Q: What does SCAN give for Li2NaBi (Fm-3m)?
A: The volume is 20.9 Å³ per atom.

Task: estimate the PET-OMat-S (machine-learned potential) result for rutile SnO2 (P42/mnm).
Answer: volume 12.6 Å³ per atom
In experiments on SnO2 (P42/mnm), the volume is 11.92 Å³/atom (diffraction).

Q: What does PBE+U give for Mn3Co3B4O12 (R3)?
A: The volume is 11.5 Å³ per atom.

Q: What does PBE+D3(BJ) give for SnGe3 (P3m1)?
A: The volume is 26.4 Å³ per atom.

Q: What does Stillinger-Weber (force field) give for Hg2ZnTe3 (Imm2) (uniaxial strain ε = -2.25% along [100])?
A: The volume is 31.6 Å³ per atom.

Q: What does GGA-PBEsol give for Sc3GaAl2N6 (Amm2) ((100)-plane biaxial strain: -1.2%)?
A: The volume is 11.5 Å³ per atom.

Task: estimate the PET-OMAD-S (machine-learned potential) result for GeSi2N4 (Cc) (+2% biaxial strain in the (001) plane).
Answer: volume 10.4 Å³ per atom

Q: What does GGA-PBEsol give for LaThW2B8 (Amm2) (-1.5% biaxial strain in the (001) plane)?
A: The volume is 11.0 Å³ per atom.

Q: What does LDA give for AlB5N6 (P-62m) (uniaxial strain ε = -1.5% along [1-100])?
A: The volume is 9.2 Å³ per atom.

Task: estimate the PET-OMat-S (machine-learned potential) result for In4SbP3 (P-43m) (+0.8% biaxial strain in the (001) plane).
Answer: volume 29.1 Å³ per atom

Q: What does PET-OMAD-S (machine-learned potential) give for Sr3Pb3Nb4S16 (C2/m)?
A: The volume is 26.4 Å³ per atom.

Q: What does PET-OMat-S (machine-learned potential) give for CsKMoF6 (F-43m) (uniaxial strain ε = +2.4% along [111])?
A: The volume is 21.0 Å³ per atom.

Task: estimate the r²SCAN result for Pd2Ge (P63/mmc).
Answer: volume 15.0 Å³ per atom

Task: estimate the GGA-PBEsol result for ZrSiC2 (P3m1).
Answer: volume 13.1 Å³ per atom

Task: estimate the LDA result for W2SSe3 (P3m1) ((0001)-plane biaxial strain: +0.75%).
Answer: volume 19.1 Å³ per atom

Q: What does GGA-PBE give for V3Nb3CN5 (Cm)?
A: The volume is 9.9 Å³ per atom.